First-principles data

tetragonal Al3CuP2Se2 [P-4m2] by ωB97X → calculated min. direct gap 6.581 eV
rhombohedral MgB2GeO6 [R-3], shear strain of +4.5% between the [1-100] and [0001] directions by DD-r2SCANH → calculated min. direct gap 8.520 eV
orthorhombic Cu2K4AsSb [Amm2], -3% [100] uniaxial strain by DD-RSH-CAM → calculated min. direct gap 2.267 eV
rhombohedral In7Te10 [R32], under 3 GPa pressure by GW (G₀W₀@r2SCAN) → calculated min. direct gap 1.839 eV
cubic BN [F-43m], +2% biaxial (111) strain at constant perpendicular cell length by GFN1-xTB (tight binding) → calculated min. direct gap 9.318 eV [expt.: BN (hexagonal (h-BN), P63/mmc): smallest direct gap = 6.4 eV (film, 300 K, photocurrent spectroscopy)]
trigonal ordered Cd0.125Zn0.875O [P3m1], biaxially strained by -1% in the (11-20) plane by hybrid DFT (HSE06) → calculated min. direct gap 1.722 eV, strain-induced change in total energy 1.560 meV per atom, average in-plane stress (tensile positive) -1.860 GPa
cubic WK3O4F [P-43m] by HSEsol → calculated min. direct gap 6.272 eV
tetragonal CuPN2 [I-42d], -1.6% [001] uniaxial strain by hybrid DFT (HSE06) → calculated min. direct gap 3.761 eV, median energy of optical transitions 10.16 eV, strain-induced change in total energy 1.650 meV per atom, applied uniaxial stress (σ > 0 for tension) -3.243 GPa
Rb2BaCd2S4 [C2/m], on the lattice of Cs2BaCd2S4 by hybrid DFT (HSE06) → calculated min. direct gap 2.716 eV
WSBr4 [P-1] by HSE12s → calculated min. direct gap 2.232 eV, median energy of optical transitions 5.150 eV
monoclinic Cd5SSeTe3 [Cm] by hybrid DFT (HSE06) → calculated min. direct gap 1.222 eV
SiP [C2/m] by HSE06+D3(BJ) → calculated min. direct gap 1.669 eV [expt.: SiP (Cmc21): band gap = 1.71 eV]
trigonal Cd5PbSe4Te2 [P3m1] by hybrid DFT (HSE06) → calculated min. direct gap 1.104 eV
SrMgS2 [Pmmn] by hybrid DFT (HSE06) → calculated min. direct gap 3.364 eV
chalcopyrite ZnGeAs2 [I-42d], under 0.5 GPa pressure by hybrid DFT (HSE06) → calculated min. direct gap 1.074 eV [expt.: ZnGeAs2 (I-42d) at ambient pressure: band gap = 1.15 eV]
rhombohedral SrCs2Te2O8 [R-3m] by DFT-PBEsol → calculated min. direct gap 2.805 eV